Calculated properties

[AM05] MgCd5Te6 (C222), +1.5% shear strain between [010] and [001]: strain energy per atom = 0.438 meV atom⁻¹, shear stress component = 0.274 GPa
[PET-OMat-S (machine-learned potential)] cubic Y-Ga compound Y₃Ga (Pm3̄m): enthalpy of formation = -0.24 eV atom⁻¹
[PET-OMAD-S (machine-learned potential)] V8Pd (I4/mmm), at 1.5 GPa: volume per atom = 13.0 Å3/atom
[GGA-PBEsol] orthorhombic ordered AlP₀.₂Sb₀.₈ (Imm2): polycrystalline longitudinal elastic wave velocity vl = 5.013 km s⁻¹, aggregate shear-wave velocity VS = 2.807 km s⁻¹, θD^el = 309.4 K
[r²SCANh] trigonal La₄Sc₂O₉ (lanthanum scandium oxide) (P3m1): calculated minimum direct band gap = 4.537 eV
[HSE] tetragonal W₃Si₄ (tungsten silicide) (I4/mmm), +3.38% [110]/[001] shear strain: calculated bandgap energy = 0.00 eV
[r²SCAN] tetragonal GaAl₆BN₈ (P4̄m2), +2% equibiaxial strain in (001) (remark: without LO-TO splitting): highest-frequency Γ mode without LO–TO splitting = 830 1/cm
[MACE-MPA-0 (machine-learned potential)] rhombohedral ordered Rb₀.₈Li₀.₂I (R3̄m): arithmetic mean of the Voigt and Reuss shear moduli = 2.57 GPa, VRH Young's modulus = 7.23 GPa, C11 = 13.46 GPa, C12 = 12.81 GPa, C13 = 9.98 GPa, C33 = 22.11 GPa
[PET-OMat-S (machine-learned potential)] orthorhombic ordered Al₁.₅Ga₀.₅SbBi (Fmm2), -2% [010] uniaxial strain: strain energy per atom = 2.822 meV atom⁻¹, uniaxial normal stress (compression negative) = -1.420 GPa
[HSE] cubic LiScC (lithium scandium carbide) (F4̄3m): calculated minimum direct band gap = 1.730 eV, hole effective mass (harmonic mean over directions) = 0.931 m_0
[GGA-PBEsol] monoclinic ordered BaSn₀.₅Ge₀.₅O₃ (P2₁): polycrystalline longitudinal elastic wave velocity vl = 4.248 km s⁻¹, aggregate shear-wave velocity VS = 2.293 km s⁻¹, θD^el = 293.9 K
[HSE] tetragonal LiCd₂GaS₄ (lithium cadmium gallium sulfide) (I4̄2m), +1.5% equibiaxial strain in (001): a-axis lattice constant = 5.839 angstrom, c lattice constant = 10.80 angstrom, density = 3.874 g/cm^3, ⟨dNN⟩ = 2.382 angstrom, longest S bond length in the first coordination shell = 2.543 angstrom, εzz (z normal to the (001) plane) = -1.993 %
[r²SCAN] tetragonal Co-Hf-Ga compound Co₂HfGa (P4/mmm), -1.5% equibiaxial strain in (001): lowest zone-center optical phonon frequency (negative if imaginary) = 111.0 1/cm
[SevenNet-0 (machine-learned potential)] tetragonal HfZrN₂O (I4mm): incompressibility = 132 GPa
[evGW@r²SCAN] monoclinic indium monotelluride (C2/m): calculated bandgap energy = 1.14 eV; vs experiment: InTe (tetragonal TlSe-type, I4/mcm): band gap = 0.4 eV (77 K, scanning tunnelling spectroscopy)
[HSE] hexagonal CaCdOTe (P6₃mc): calculated minimum direct band gap = 1.369 eV, hole effective mass (harmonic mean over directions) = 0.314 m_0, arithmetic mean of the Voigt and Reuss shear moduli = 23.02 GPa, VRH Young's modulus = 59.96 GPa, C11 = 83.46 GPa, C12 = 38.07 GPa
[PET-OMat-S (machine-learned potential)] cubic Pd-Cu-Sn compound PdCu₄Sn (F4̄3m): incompressibility = 120 GPa
[SevenNet-0 (machine-learned potential)] tetragonal ordered Cs₀.₅K₀.₅GaPb (P4mm): incompressibility = 17 GPa
[MACE-MPA-0 (machine-learned potential)] rhombohedral Sc₃Bi₂AgSe₈ (scandium bismuth silver selenide) (R3m): C44 = 6.17 GPa, ν (Hill average) = 0.408, polycrystalline longitudinal elastic wave velocity vl = 3.160 km s⁻¹, aggregate shear-wave velocity VS = 1.248 km s⁻¹, θD^el = 138.3 K
[MS1] monoclinic MgLa₂GeO₆ (C2/m): enthalpy of formation = -3.00 eV atom⁻¹
[B3PW91] trigonal Be₃Zn₃Se₅Te (P3m1): volume per atom = 21.1 Å3/atom
[HSE] tetragonal Ba₂MgTe₂Cl₂ (I4/mmm): calculated minimum direct band gap = 2.599 eV
[SevenNet-l3i5+D3(BJ) (machine-learned potential)] monoclinic Cu₂ZnGeS₃Te (Cm): enthalpy of formation = -0.39 eV atom⁻¹
[r²SCAN] Ti₂InC MAX phase, +2.4% equibiaxial strain in (101̄0): volume per atom = 15.6 Å3/atom
[r²SCAN+D3(BJ)] orthorhombic AuNCO (Cmcm) (remark: without LO-TO splitting): highest-frequency Γ mode without LO–TO splitting = 2197 1/cm
[HSE] cubic Sc-Co-In compound ScCo₂In (Fm3̄m): calculated bandgap energy = 0.00 eV
[GGA-PBEsol] tetragonal Rh-Cu-Ga compound RhCuGa₂ (I4̄m2): enthalpy of formation = -0.41 eV atom⁻¹
[vdW-DF3-opt1] orthorhombic B₃P₂N (Cmcm): volume per atom = 13.2 Å3/atom
[r²SCAN+rVV10] MoWOF8 (Cm) (remark: doubtful: the cells may be in different spin or electronic states, so their differences needn't come from the stated change): max. Γ phonon freq. (computed cell) = 845.7 1/cm, mixing enthalpy with respect to C2/m W₂OF₈ and C2/m Mo₂OF₈ = -48.34 meV atom⁻¹
[HSE] cubic Mg-Cu-In compound MgCuIn (F4̄3m) (remark: doubtful: it includes the strain energy of another functional's geometry): enthalpy of formation = -0.08 eV atom⁻¹
[HSEsol] tetragonal Mn₂CuGe (manganese copper germanide) (P4/mmm) (remark: doubtful: it relaxed to a cell whose proportions differ from the given one's by over 8%): C13 = 80.39 GPa, C33 = 133.8 GPa, C44 = 71.24 GPa, largest local magnetic moment (spin contribution) = 4.269 μ_B, ν (Hill average) = 0.265, polycrystalline longitudinal elastic wave velocity vl = 4.767 km s⁻¹
[HSE] trigonal VMoP₂ (vanadium molybdenum phosphide) (P3̄m1): calculated bandgap energy = 0.00 eV